Formula & Symmetry & System & Functional & Result & lab value \\
\hline
FeTiO3 & R3c & - & PW91 & magnetic moment per atom 0.8 μ_B/atom & - \\
Ge3Si13 & Cm & ε_[100] = -2%, uniaxial & rev-vdW-DF2 & calculated smallest direct gap 0.542 eV & - \\
GeSi4 & C2/m & - & GGA-PBEsol & shear sound speed (polycrystalline) 4.462 km/s; Θ_D (elastic) 537.2 K & - \\
ZnMn3O4 & R-3m & - & MACE-MPA-0 (machine-learned potential) & bulk modulus B_0 173 GPa & - \\
Ca3PbF8 & P4/mmm & - & r²SCAN & formation enthalpy -3.8 eV per atom & - \\
ScTiLa2O6 & P4/mmm & - & GGA-PBEsol & crystal density 6.211 g/cm^3; mean nearest-neighbour distance 2.129 Å; unit-cell parameter a 3.968 Å; c lattice constant 7.924 Å; average Ti-site bond length (6 nearest neighbors) 1.964 Å & - \\
Ge3Si & P-4m2 & - & GGA-PBE & c33 117.8 GPa; c44 61.31 GPa; Poisson's ratio ν_H in the Hill approximation 0.200; calculated Vickers hardness (empirical relation) 7.648 GPa; polycrystalline longitudinal sound velocity 5.513 km/s; shear sound speed (polycrystalline) 3.376 km/s & - \\
SnSi4C5 & Imm2 & (001) in-plane biaxial strain of -1% & HSE06@PBE & calculated E_g 1.6 eV & - \\
ZnCdMg2S4 & I-42m & (001) in-plane biaxial strain of -1.2% & GGA-PBE & unit-cell parameter a 5.644 Å; c lattice constant 11.45 Å; crystal density 3.229 g/cm^3; mean nearest-neighbour distance 2.411 Å; shortest center-to-vertex distance in the Cd coordination polyhedron 2.558 Å; d_max from Cd to its first coordination shell 2.558 Å & - \\
Ga5InN6 & Cm & - & GFN1-xTB (tight binding) & volume 14 Å3/atom & - \\
zinc-blende CuCl & F-43m & -2% uniaxial strain along [001] & MACE-MPA-0 (machine-learned potential) & volume 20 Å3/atom & unstrained CuCl (F-43m): volume 19.90 Å³/atom (diffraction) \\
InBAsBi & R3m & - & GGA-PBE & calculated E_g 0.0 eV & - \\
WTi3Si2V2 & Pm & - & GGA-PBEsol & volume 14 Å3/atom & - \\
Ti3O5 & C2/m & -0.5% biaxial strain in the (100) plane & GGA-PBEsol & strain energy 0.739 meV per atom; average in-plane stress (tensile positive) -1.824 GPa & - \\
SnZrHfTe6 & P3m1 & - & PBE+D3(BJ) & formation enthalpy -0.6 eV per atom & - \\
V2O5 (divanadium pentoxide) & Pmmn & ε_[100] = +1%, uniaxial & r²SCAN & calculated E_g 1.6 eV & unstrained V2O5 (Pmmn): band gap 2.1 eV \\